Computed values

DFT-HSE06 predicts that monoclinic ordered AgGaTe₁.₅Se₀.₅ in C2 has a theoretical smallest direct band-gap energy Eg,dir of 1.26 eV and a bandgap calculated with spin–orbit coupling (SOC) of 1.08 eV.
DFT-HSE06 predicts that orthorhombic CuLiTe₃Zr in Pnma has a theoretical smallest direct band-gap energy Eg,dir of 0.82 eV and a bandgap calculated with spin–orbit coupling (SOC) of 0.61 eV.
DFT-HSE06 predicts that orthorhombic Zn(NH₃)CO₃ in Pna2₁ has a theoretical smallest direct band-gap energy Eg,dir of 5.80 eV.
DFT-HSE06 gives rhombohedral CCuNSe in R3m a theoretical smallest direct band-gap energy Eg,dir of 3.33 eV and a bandgap calculated with spin–orbit coupling (SOC) of 3.06 eV.
DFT-HSE06 gives Cu2ZnSiSe3S in Pc a theoretical smallest direct band-gap energy Eg,dir of 2.30 eV, a density of 4.90 g cm⁻³ and a decomposition energy ΔEd (compound minus competing phases) of -4 meV per atom.
DFT-HSE06 predicts that orthorhombic Ba₂O₄Th in Pbam has a theoretical smallest direct band-gap energy Eg,dir of 4.70 eV, a bandgap calculated with spin–orbit coupling (SOC) of 4.30 eV, a density of 7.05 g cm⁻³ and a decomposition energy ΔEd (compound minus competing phases) of -22 meV per atom.
DFT-HSE06 gives LiNbO3-type GeO₃Zn a theoretical smallest direct band-gap energy Eg,dir of 3.78 eV and a bandgap calculated with spin–orbit coupling (SOC) of 3.77 eV.
DFT-HSE06 gives orthorhombic CrO₃Y in Pnma a theoretical smallest direct band-gap energy Eg,dir of 4.51 eV.
DFT-HSE06 predicts that orthorhombic Al₂GaN₃ in Cmc2₁ has a theoretical smallest direct band-gap energy Eg,dir of 4.78 eV. Experimentally, Al2GaN3 (alloy, P63mc) has a band gap of 4.87 eV (film, optical transmittance and reflectance).
DFT-HSE06 gives PbSb2O6-type CaO₆Sb₂ in P-31m a theoretical smallest direct band-gap energy Eg,dir of 5.24 eV and a density of 5.23 g cm⁻³.
DFT-HSE06 predicts that monoclinic HfO₄V in C2/m has a theoretical smallest direct band-gap energy Eg,dir of 3.18 eV and a bandgap calculated with spin–orbit coupling (SOC) of 3.15 eV.
DFT-HSE06 predicts that CuIn2PS2 in I-4m2 has a theoretical smallest direct band-gap energy Eg,dir of 1.01 eV and a bandgap calculated with spin–orbit coupling (SOC) of 1.01 eV.
DFT-HSE06 gives Ag3PS4 in Pmn21 a theoretical smallest direct band-gap energy Eg,dir of 2.34 eV and a bandgap calculated with spin–orbit coupling (SOC) of 2.31 eV. Experimentally, it has an optical gap of 2.43 eV (at room temperature, by diffuse reflectance) and a band gap of 2.43 eV (powder, diffuse reflectance).
DFT-HSE06 gives monoclinic Cs₂S₃Si in C2/m a theoretical smallest direct band-gap energy Eg,dir of 4.08 eV and a bandgap calculated with spin–orbit coupling (SOC) of 4.04 eV.
r2SCAN+U predicts that CaWO4 in P2/c has a theoretical smallest direct band-gap energy Eg,dir of 4.18 eV.
DFT-HSE06 gives orthorhombic BeGd₂O₅Sr in Pna2₁ a theoretical smallest direct band-gap energy Eg,dir of 5.56 eV.